Simulation summary

Calculations on Zr3C in Immm, orthorhombic with DFT-r2SCAN (remark: without LO-TO splitting) yield a highest optical phonon frequency at Γ of 569 cm^-1. Calculations on Si2CSn in Fmm2, orthorhombic (under biaxial strain of +3% in the (010) plane) with DFT-PBEsol (remark: without LO-TO splitting) yield a highest optical phonon frequency at Γ of 663 cm^-1. With PET-OMAD-S (machine-learned potential), we obtain for CdPb6Te7 in I4/mmm, tetragonal (remark: without LO-TO splitting) a highest optical phonon frequency at Γ of 125 cm^-1. Calculations on Ti2SSeTe2 in P3m1, trigonal with r2SCAN+rVV10 (remark: without LO-TO splitting) yield a highest optical phonon frequency at Γ of 341 cm^-1. With GFN1-xTB (tight binding), we obtain for Pt2TiSSe5 in P3m1, trigonal (remark: doubtful: it relaxed to a cell whose proportions differ from the given one's by over 8%; without LO-TO splitting) a highest optical phonon frequency at Γ of 265 cm^-1. Calculations on NiFeZrSi2 in I-4m2, tetragonal with MACE-MPA-0 (machine-learned potential) (remark: without LO-TO splitting) yield a highest optical phonon frequency at Γ of 418 cm^-1. Calculations on VFe4AlSi2 in R-3m (-1.5% biaxial strain in the (10-10) plane) with DFT-PBEsol (remark: without LO-TO splitting) yield a highest optical phonon frequency at Γ of 411 cm^-1. Calculations on B2S3 in Cmc21, orthorhombic (uniaxial [100] strain of +1%) with DFT-r2SCAN (remark: without LO-TO splitting) yield a highest optical phonon frequency at Γ of 713 cm^-1. With DFT-PBEsol, we obtain for rutile MgF2 in P42/mnm, tetragonal (input structure in space group 58, Pnnm) (remark: without LO-TO splitting) a highest optical phonon frequency at Γ of 507 cm^-1. Measurements on it find a highest zone-centre phonon of 515 cm⁻¹ (polarized Raman scattering at room temperature). With DFT-PBEsol, we obtain for Cu2VZrGe4 in P4mm, tetragonal (remark: without LO-TO splitting) a highest optical phonon frequency at Γ of 266 cm^-1. Calculations on HfScN in P-6m2, hexagonal with DFT-PBEsol (remark: without LO-TO splitting) yield a highest optical phonon frequency at Γ of 579 cm^-1. Calculations on WMgS4 in P2/c, monoclinic (under biaxial strain of -1.5% in the (100) plane) with DFT-PBEsol (remark: without LO-TO splitting) yield a highest optical phonon frequency at Γ of 451 cm^-1.